Cr7(PO4)6 (space group P-1)
functional: HSE
magnetic moment per atom: 0.0 μB/atom

Ti3NbC4 (space group Pm-3m)
functional: r²SCAN
magnetic moment per atom: 0.0 μB/atom

stannite Cu2CdSiTe4 (space group I-42m)
functional: HSE06+D3
magnetic moment per atom: 0.0 μB/atom

potassium cyanamide (space group C2/m)
functional: r²SCAN+rVV10
magnetic moment per atom: 0.0 μB/atom

Ba4ZnSi3 (space group Pmm2)
functional: r²SCAN
magnetic moment per atom: 0.0 μB/atom

TlGe3SbTe5 (space group Cm)
functional: r²SCAN+rVV10
magnetic moment per atom: 0.0 μB/atom

Gd3InO6 (space group R-3)
functional: HSE
magnetic moment per atom: 0.0 μB/atom

GdB3O6 (space group C2/c)
functional: r²SCAN
remark: the magnetic order is undecided
magnetic moment per atom: 0.7 μB/atom

Ba4Nd2Cu6O13 (space group Fmmm)
functional: r²SCAN
remark: 4f moments left out
magnetic moment per atom: 0.0 μB/atom

Na7O2Cl3 (space group I4/mmm)
functional: r²SCAN
magnetic moment per atom: 0.0 μB/atom

SrFe2Ge2 (space group C2/m)
functional: r²SCAN
magnetic moment per atom: 0.0 μB/atom

Li2CaI4 (space group P4122)
functional: r²SCAN
magnetic moment per atom: 0.0 μB/atom

VSbO5 (space group C2/c)
functional: r²SCAN+U
magnetic moment per atom: 0.0 μB/atom

orthorhombic strontium zirconate (space group Pnma)
functional: HSE
magnetic moment per atom: 0.0 μB/atom

Zr2N (space group P42/mnm)
functional: r²SCAN
magnetic moment per atom: 0.0 μB/atom

FeCo14Ga (space group Cmmm)
functional: r²SCAN
magnetic moment per atom: 1.8 μB/atom

CaAg2Te2 (space group P-3m1)
functional: r²SCAN
magnetic moment per atom: 0.0 μB/atom

orthorhombic lithium magnesium nitride
functional: r²SCAN
magnetic moment per atom: 0.0 μB/atom

Hf4Ir7Si6 (space group Im-3m)
functional: r²SCAN
magnetic moment per atom: 0.0 μB/atom

6H-barium ruthenate (space group P63/mmc)
functional: r²SCAN
magnetic moment per atom: 0.4 μB/atom
experiment: BaRuO3 (3C cubic perovskite, Pm-3m): saturation moment per atom 0.16 μB

NdTa2O6F (space group Imma)
functional: r²SCAN
remark: 4f moments left out
magnetic moment per atom: 0.0 μB/atom

AgGaO2 (space group Pna21)
functional: r²SCAN
magnetic moment per atom: 0.0 μB/atom

Ti2TaSn (space group Cmcm)
functional: r²SCAN
magnetic moment per atom: 0.0 μB/atom

ordered Sr0.8Ca0.2Cl2 (space group Immm)
functional: r²SCAN+rVV10
magnetic moment per atom: 0.0 μB/atom